Calculated properties

With SevenNet-l3i5 (machine-learned potential), we obtain for WRhPd6 [P4/mmm] an atomic volume of 15.4 A^3/atom.
Calculations on InGa2TeSe2 [P3m1] (+2% biaxial strain in the (0001) plane) with PET-OMAD-S+D3(BJ) (machine-learned potential) yield an atomic volume of 26.7 A^3/atom.
Calculations on Al2B3N3P2 [I-4m2] with rSCAN yield an atomic volume of 9.8 A^3/atom.
Calculations on AlBAs2 [R3m] with DFT-PBEsol yield an atomic volume of 18.1 A^3/atom.
With DFT-PBEsol, we obtain for WC-type ruthenium monoboride (-1.6% uniaxial strain along [11-20]) an atomic volume of 9.8 A^3/atom.
Calculations on ScZr2In3 [Cmmm] with DFT-r2SCAN yield an atomic volume of 22.0 A^3/atom.
With DFT-PBEsol, we obtain for PbHg2SnS4 [Pmmm] an atomic volume of 22.3 A^3/atom.
With DFT-r2SCAN, we obtain for Rb2GeClBr5 [I4mm] (+2.4% biaxial strain in the (001) plane) an atomic volume of 32.6 A^3/atom.
With DFT-PBEsol, we obtain for CdSn5Te6 [C2/m] an atomic volume of 30.4 A^3/atom.
With DFT-PBEsol, we obtain for Mn2CoAl3 [P4/mmm] an atomic volume of 12.2 A^3/atom.
Calculations on Mg2CoO3 [Immm] with DFT-r2SCAN (remark: not the ground state) yield an atomic volume of 9.3 A^3/atom.
Calculations on La4PSe3 [I4/mmm] (+0.75% biaxial strain in the (001) plane) with PET-MAD-S 1.6 (machine-learned potential) yield an atomic volume of 28.5 A^3/atom.
With DFT (LDA), we obtain for Ta2W2Ir [I4/mmm] an atomic volume of 15.9 A^3/atom.
Calculations on IrNiGe2Si2 [R-3m] with DFT-r2SCAN yield an atomic volume of 15.2 A^3/atom.
With PET-OMat-S (machine-learned potential), we obtain for Mn2Co2Pd2GaAl [P-4m2] an atomic volume of 13.3 A^3/atom.
With MACE-MPA-0 (machine-learned potential), we obtain for CrRuP [Pnma] (at 5 GPa) (remark: doubtful: it relaxed to a cell whose proportions differ from the given one's by over 8%) an atomic volume of 12.4 A^3/atom.
Calculations on CClN [I4mm] with BLYP+D3 (remark: doubtful: it relaxed to a cell whose proportions differ from the given one's by over 8%) yield an atomic volume of 21.8 A^3/atom. When CClN (Pmmn) is measured, the volume is 21.63 Å³/atom (diffraction).
With DFT-r2SCAN, we obtain for Na2InAlS4 [I-4] an atomic volume of 24.4 A^3/atom.
With DFT (LDA), we obtain for LaSH [P-6m2] an atomic volume of 17.2 A^3/atom.
Calculations on Nb8Au [I4/mmm] (+1% biaxial strain in the (001) plane) with PET-OMAD-S (machine-learned potential) yield an atomic volume of 17.6 A^3/atom.
With DFT-r2SCAN, we obtain for KRb5Ag2Br4 [C2/m] (-2.25% uniaxial strain along [100]) an atomic volume of 42.1 A^3/atom.
With WC, we obtain for CsCdBiBr6 [P312] (remark: doubtful: it relaxed to a cell whose proportions differ from the given one's by over 8%) an atomic volume of 37.3 A^3/atom.
With DFT-PBEsol, we obtain for Pb3STeSe [C2/m] (+2.4% biaxial strain in the (100) plane) an atomic volume of 29.6 A^3/atom.
Calculations on Ca3Hf2Se7 [I4/mmm] with PET-OMat-S (machine-learned potential) yield an atomic volume of 27.7 A^3/atom.